DFT results

Crystal; Symmetry; Functional; Magnetization M [μB/atom]; experiment
Ca2PbSnTe4; R-3m; HSE06; 0.00; -
Ca3Mg2Fe(CO3)6; P-1; r2SCAN; 0.00; -
Cu2Al2Te3Se; C2; HSE06+D3; 0.00; -
C5H11PN2F4; P-1; r²SCAN+rVV10; 0.00; -
L10 MnPd; -; r2SCAN; 0.00; -
SrNb2O4; Pbcm; r2SCAN; 0.00; -
monoclinic Cr5Te8; C2/m; r2SCAN; 1.12; CrTe1.6 (alloy, C2/m): saturation moment per atom = 0.9231 μB (saturation magnetization)
Sc3HfN4; Cmmm; r2SCAN; 0.00; -
CuAl2AsSe2; I-4m2; r²SCAN+rVV10; 0.00; -
BN; F-43m; r2SCAN; 0.00; -
VCo; I4_1/amd; r2SCAN; 0.00; -
Rb2Mn3O4; C2/c; r²SCAN+U; 0.00; -
KNOF2; Pnma; r2SCAN; 0.00; -
WO(PO4); P2_1; r²SCAN+U+rVV10; 0.14; -
α-manganese(IV) oxide; -; HSE06; 0.00; -
paratellurite (tellurium(IV) oxide); -; r²SCAN+rVV10; 0.00; -